Computed values

Formula & Space group & System & Theory & Remark & Result & observed \\
\hline
InSe & I4/mmm & +0.5% biaxial strain in the (001) plane & PET-OMat-S (machine-learned potential) & - & strain energy 0.360 meV atom⁻¹; mean in-plane stress σ$_∥$ (positive = tensile) 0.448 GPa & - \\
Al1 La1 O6 Ru2 & R3 & - & HSE06 & - & computed band-gap energy 1.41 eV & - \\
niobium dioxide & I4$_1$/amd & - & HSE06 & - & heat of formation -2.55 eV per atom & NbO2 (I41/a): formation enthalpy -795 kJ/mol (298 K) \\
K1 Na1 Rb1 Sb1 & P$\bar{3}$m1 & - & PET-MAD-S 1.6+D3(BJ) (machine-learned potential) & without LO-TO splitting & maximum zone-center phonon frequency (no LO-TO splitting) 152 cm⁻¹ & - \\
body-centered cubic molybdenum & - & - & WC & - & electronic density of states near the Fermi level (within about 0.2 eV) 0.628 states/eV per atom; mean carrier speed at the Fermi energy 7.852 10⁵ m/s & - \\
TaNbVN3 & P3m1 & +1.5% biaxial strain in the (0001) plane, other dimensions held & WC & - & electronic density of states near the Fermi level (within about 0.2 eV) 0.147 states/eV per atom; strain energy 10.65 meV atom⁻¹; mean in-plane stress σ$_∥$ (positive = tensile) 11.47 GPa & - \\
ScInGaCoO6 & R3 & - & GGA-PBEsol & - & heat of formation -1.99 eV per atom & - \\
C1 Ge3 Si6 & R3m & - & r²SCAN & - & a-axis length 3.761 Å; length of lattice vector c 46.23 Å; crystallographic density D$_x$ 3.506 g/cm³; nearest-neighbor distance averaged over all atoms 2.241 Å; minimum first-shell coordination distance d$_{min}$ of Si 1.911 Å; longest Si–neighbour distance in the first coordination sphere 2.387 Å & - \\
N7 Ti5 W1 Zr1 & R3m & - & AM05 & - & computed band-gap energy 0.00 eV & - \\
N1 Sc4 Ti2 & I4/mmm & - & WC & - & electronic density of states near the Fermi level (within about 0.2 eV) 1.464 states/eV per atom; spin polarization around the Fermi energy 2.31 %; maximum spin magnetic moment on a single atom 1.609 μB & - \\
Au2 In2 Sb1 & P3m1 & - & HSEsol & - & computed band-gap energy 0.00 eV & - \\
C1 Sc2 Sn1 Zn1 & P4/mmm & - & MACE-MPA-0 (machine-learned potential) & - & stiffness matrix element C44 65.34 GPa; ν$_H$ 0.219; longitudinal sound velocity v$_l$ (polycrystalline) 5.383 km/s; v$_t$ (polycrystal) 3.230 km/s; Debye temperature from elastic constants 413.4 K & - \\
orthorhombic Cu$_3$AsS$_4$ & - & - & HSEsol & - & computed band-gap energy 0.95 eV & band gap 1.24 eV \\
Ir7 Ni5 & Pmm2 & - & PBEsol+DMFT & - & largest lasting magnetic moment of any d shell in the paramagnetic regime 0.214 μB; largest unscreened (instantaneous) d-shell local moment 1.063 μB; quasiparticle mass enhancement 1/Z 1.323 & - \\
C2As2F12N2Te4 & P21/c & at 4 GPa & DSH & - & computed band-gap energy 2.71 eV & - \\
Au1 Mn1 S2 & C2/c & - & GGA-PBEsol & - & crystallographic density D$_x$ 8.022 g/cm³; nearest-neighbor distance averaged over all atoms 2.283 Å; a-axis length 14.55 Å; b 3.257 Å; length of lattice vector c 5.720 Å; interaxial angle β in the conventional cell 105.1 ° & - \\
Ca1 I2 Pb1 Se2 Tl2 & R3m & in the CaPbTl$_2$Se$_2$Br$_2$ lattice & r²SCAN+rVV10 & - & computed band-gap energy 1.15 eV & - \\
Nb2 Rh2 Sb1 Tl1 & I$\bar{4}$2d & - & HSE06 & - & heat of formation -0.51 eV per atom & - \\
Fe5 Hf4 Sc1 & P4/mmm & in the ScTa$_4$Fe$_5$ lattice & WC & - & electronic density of states near the Fermi level (within about 0.2 eV) 0.330 states/eV per atom & - \\
V3 Zn1 & Pm$\bar{3}$m & treated as non-magnetic & optB88-vdW & - & electronic density of states near the Fermi level (within about 0.4 eV) 1.279 states/eV per atom & - \\
Al1 Fe3 Ge1 Si1 & P4/mmm & - & PET-OMat-S (machine-learned potential) & - & heat of formation -0.29 eV per atom & - \\
Au7 Ru1 & Fm$\bar{3}$m & - & rSCAN & doubtful: it includes the strain energy of another functional's geometry & heat of formation 0.24 eV per atom & - \\
Al3 Hf4 Ti1 & Fmmm & - & TM & - & computed band-gap energy 0.00 eV & - \\
SrNb2O6 & P-31m & -1.6% biaxial strain in the (0001) plane & r²SCAN & doubtful: two programs disagree under PBEsol & hole effective mass (harmonic mean over directions) 3.951 m0 & - \\
Ag3 F1 O4 S1 & P$\bar{4}$3m & (001)-plane biaxial strain: -1.2% & r²SCAN & - & hole effective mass (harmonic mean over directions) 1.357 m0; strain energy 0.517 meV atom⁻¹; mean in-plane stress σ$_∥$ (positive = tensile) -0.427 GPa & - \\
C$_8$H$_{14}$O$_4$ & P1 & - & rVV10 & doubtful: the cell may not be fully relaxed & electron effective mass 6.53 m0 & - \\
Sn1 Sr3 Te4 & Pmm2 & +1% strain applied along the [001] axis & HSE06 & - & volume per atom 36.8 A^3/atom & - \\
α-tungsten monoboride & - & under uniaxial strain of +4.5% in the [100] direction, other dimensions fixed & GGA-PBEsol & - & spectral reflectance at 589 nm 62.86 %; refractive index at a wavelength of 589 nm 3.550; k (589 nm) 4.187; refractive index at a wavelength of 193 nm 2.107; k (193 nm) 2.506 & - \\
Co6 Pd1 Pt1 Zr8 & P2/m & - & GGA-PBEsol & doubtful & longitudinal sound velocity v$_l$ (polycrystalline) 4.630 km/s; v$_t$ (polycrystal) 1.882 km/s; Debye temperature from elastic constants 250.7 K & - \\
CH$_7$N$_7$O$_4$ & Pc & (001)-plane biaxial strain: -0.75% & r²SCAN+D3(BJ) & - & strain energy 0.045 meV atom⁻¹; mean in-plane stress σ$_∥$ (positive = tensile) -0.121 GPa & - \\
Cu1 F4 Sr1 & I4/mcm & - & r²SCAN & - & computed band-gap energy 2.27 eV & - \\
Li1 Ru1 Si1 Ta1 & F$\bar{4}$3m & - & PET-OMat-S (machine-learned potential) & without LO-TO splitting & maximum zone-center phonon frequency (no LO-TO splitting) 459 cm⁻¹ & - \\